First-principles data

Task: estimate the SevenNet-l3i5 (machine-learned potential) result for L12 Rh3Hf (biaxially strained by -3.6% in the (001) plane, cell otherwise fixed).
Answer: frequency of the lowest Γ-point optical mode (negative values denote imaginary frequencies) 114.8 1/cm

Q: What does MACE-MPA-0 (machine-learned potential) give for NaLiAl2O4 (space group Pc)?
A: The frequency of the lowest Γ-point optical mode (negative values denote imaginary frequencies) is 143.1 1/cm.

Q: What does PBE give for half-Heusler TaFeSb (space group F-43m)?
A: The frequency of the lowest Γ-point optical mode (negative values denote imaginary frequencies) is 176.5 1/cm.

Task: estimate the r2SCAN result for cubic Na3SbSe4.
Answer: frequency of the lowest Γ-point optical mode (negative values denote imaginary frequencies) 55.28 1/cm

Q: What does GFN1-xTB (tight binding) give for a sheet of NbS2?
A: The frequency of the lowest Γ-point optical mode (negative values denote imaginary frequencies) is 124.4 1/cm.

Q: What does PET-MAD-S 1.6 (machine-learned potential) give for In3Ga2AlAs6 (space group P3m1)?
A: The frequency of the lowest Γ-point optical mode (negative values denote imaginary frequencies) is 31.39 1/cm.

As measured, GaLiO2 (Pna21) has an electronic permittivity of 2.99 (along a, spectroscopic ellipsometry) and a refractive index of 1.7791 (single crystal, at 500 nm, greatest principal value).
Task: estimate the PBEsol result for alpha-GaLiO2.
Answer: frequency of the lowest Γ-point optical mode (negative values denote imaginary frequencies) 214.4 1/cm, mean electronic dielectric constant ε∞ 3.736, orientationally averaged refractive index in the long-wavelength limit 1.933 and optical birefringence (extraordinary minus ordinary) -0.156

Q: What does PET-OMAD-S+D3(BJ) (machine-learned potential) give for ZrPCl (space group P3m1, No. 156) (biaxial ε∥ = +2.4%, (0001) plane)?
A: The frequency of the lowest Γ-point optical mode (negative values denote imaginary frequencies) is 139.9 1/cm.